We ran r2SCAN meta-GGA on Ta3Re2C3 [I4/mmm] and found that its net moment is 0.0 μB per atom.
When brownmillerite Sr2In2O5 [Ima2] is calculated with r2SCAN meta-GGA, the volume is 16 Å³ per atom. When it is measured, the volume is 15.46 Å³/atom (diffraction).
We ran r2SCAN meta-GGA on SrAg4In [P-62m] (no spin) and found that its volume is 23 Å³ per atom.
We ran r2SCAN meta-GGA on S phase (Al2CuMg) and found that its volume is 16 Å³ per atom. When Al2CuMg (Cmcm) is measured, the volume is 16.55 Å³/atom (diffraction).
We ran r2SCAN meta-GGA on Lu5NaC2O4 [Cmmm] and found that its net moment is 0.0 μB per atom.
When CuLaS2 [P21/c] is calculated with HSE06 hybrid DFT, the computed band gap is 2.2 eV.
We ran r2SCAN meta-GGA on Mn3PN4 [I-42m] (remark: the magnetic order is undecided) and found that its largest atomic moment is 3.52 μB, its magnetisation is 0.00 T, its size of the spin polarisation at Fermi level is 0.0 % and its lead of parallel spins over the best other order is -345.3 meV per magnetic atom.
We ran DFT (PBE) on barium zinc orthosilicate [Cc] and found that its volume is 15 Å³ per atom.